Q: What does r2SCAN-L give for tin ditelluride in No. 186?
A: The density of states within about 0.2 eV of the Fermi level is 0.365 states/eV per atom.

When Pt3Fe (Pm-3m) at ambient pressure is measured, the ordered moment is 3.3 μB (for Fe, neutron diffraction).
Task: estimate the rSCAN result for L12 Pt3Fe (at 10 GPa) (remark: not the ground state).
Answer: density of states within about 0.2 eV of the Fermi level 0.748 states/eV per atom, mean Fermi velocity 4.277 10⁵ m/s, spin polarisation near the Fermi level -29.49 % and largest spin moment on one atom 3.449 μB

Q: What does MS0 give for Cu3Ag5 in No. 107 (-3% uniaxial strain along [100], other dimensions held)?
A: The density of states within about 0.2 eV of the Fermi level is 0.248 states/eV per atom.

Q: What does MGGAC give for FeNi5 in Cmmm?
A: The density of states within about 0.2 eV of the Fermi level is 0.628 states/eV per atom, the spin polarisation near the Fermi level is -53.52 % and the largest spin moment on one atom is 3.167 μB.

Task: estimate the DFT-LDA result for Cu4Pd2Ti in No. 12.
Answer: density of states within about 0.2 eV of the Fermi level 0.413 states/eV per atom

Q: What does HISS give for Fe6AlGe in P-6m2 (spins alternating (0001) planes)?
A: The density of states within about 0.2 eV of the Fermi level is 0.266 states/eV per atom, the spin polarisation near the Fermi level is 9.59 % and the largest spin moment on one atom is 2.865 μB.

Task: estimate the HSE06 hybrid DFT result for GaPu in No. 221.
Answer: density of states within about 0.2 eV of the Fermi level 1.468 states/eV per atom, spin polarisation near the Fermi level 64.49 % and largest spin moment on one atom 4.979 μB

Task: estimate the r2SCAN-L result for Sc5RhPd4 in P4/mmm (-1% biaxial strain in the (100) plane).
Answer: density of states within about 0.2 eV of the Fermi level 0.617 states/eV per atom

Task: estimate the OFR2 result for scandium antimonide in No. 123.
Answer: density of states within about 0.2 eV of the Fermi level 1.222 states/eV per atom and mean Fermi velocity 3.049 10⁵ m/s

Q: What does r2SCAN+SOC give for Cs2IrCl2Br4 in I4/mmm (remark: doubtful)?
A: The density of states within about 0.2 eV of the Fermi level is 0.585 states/eV per atom and the largest spin moment on one atom is 0.011 μB.

Task: estimate the vdW-DF result for Zn4NbMn in No. 216 (on the lattice of TiNbZn4).
Answer: density of states within about 0.2 eV of the Fermi level 0.572 states/eV per atom, spin polarisation near the Fermi level 44.58 % and largest spin moment on one atom 2.828 μB

Q: What does MS2 give for GaWP in No. 5 (+4.5% biaxial strain in the (001) plane)?
A: The density of states within about 0.2 eV of the Fermi level is 0.319 states/eV per atom.

Q: What does LAK give for PdZrSc2 in No. 123 (-0.5% biaxial strain in the (001) plane) (remark: doubtful: the average over energy may be far from the value at the Fermi level itself, and can even change the other way)?
A: The density of states within about 0.2 eV of the Fermi level is 1.047 states/eV per atom.

Q: What does HSE06 hybrid DFT give for Ni2Ir7 in No. 162?
A: The density of states within about 0.2 eV of the Fermi level is 0.796 states/eV per atom.

Task: estimate the DFT (PBEsol) result for Au2PbBaAs2 in No. 164.
Answer: density of states within about 0.2 eV of the Fermi level 0.155 states/eV per atom

Q: What does DFT (PBEsol) give for FeCo3Ni3 in I4mm?
A: The density of states within about 0.2 eV of the Fermi level is 0.921 states/eV per atom, the spin polarisation near the Fermi level is -61.14 % and the largest spin moment on one atom is 2.437 μB.

Task: estimate the DFT (PBEsol) result for Co5Sc in No. 191.
Answer: density of states within about 0.2 eV of the Fermi level 1.505 states/eV per atom, spin polarisation near the Fermi level -73.70 % and largest spin moment on one atom 1.478 μB

Task: estimate the mBEEF result for GaAu2Mg in No. 225 (+2.4% biaxial strain in the (001) plane, other dimensions held).
Answer: density of states within about 0.2 eV of the Fermi level 0.273 states/eV per atom, mean Fermi velocity 11.74 10⁵ m/s and mean in-plane stress, positive in tension 3.559 GPa

Task: estimate the r2SCAN meta-GGA result for Ru5Co3Ni2 in No. 38 (Amm2 order with 30% unlike pairs).
Answer: density of states within about 0.2 eV of the Fermi level 0.989 states/eV per atom, spin polarisation near the Fermi level -22.15 % and largest spin moment on one atom 1.992 μB

Q: What does r2SCAN meta-GGA give for CuPdPtMo in No. 216 (on the lattice of CoPtPdCu)?
A: The density of states within about 0.2 eV of the Fermi level is 0.965 states/eV per atom and the mean Fermi velocity is 2.623 10⁵ m/s.

Q: What does optB88-vdW give for Nb2FeTeS5 in No. 8?
A: The density of states within about 0.2 eV of the Fermi level is 0.412 states/eV per atom and the largest spin moment on one atom is 2.180 μB.

Task: estimate the DFT-LDA result for Cd4Sb2S in No. 139 (on the lattice of Ca4Sb2S).
Answer: density of states within about 0.2 eV of the Fermi level 0.534 states/eV per atom

Q: What does DFT-LDA give for SnTiS2Se2 in P-1?
A: The density of states within about 0.2 eV of the Fermi level is 0.328 states/eV per atom.

Q: What does v2-sregTM give for V2TaHfO6 in No. 146?
A: The density of states within about 0.2 eV of the Fermi level is 0.378 states/eV per atom, the spin polarisation near the Fermi level is 68.44 % and the largest spin moment on one atom is 2.284 μB.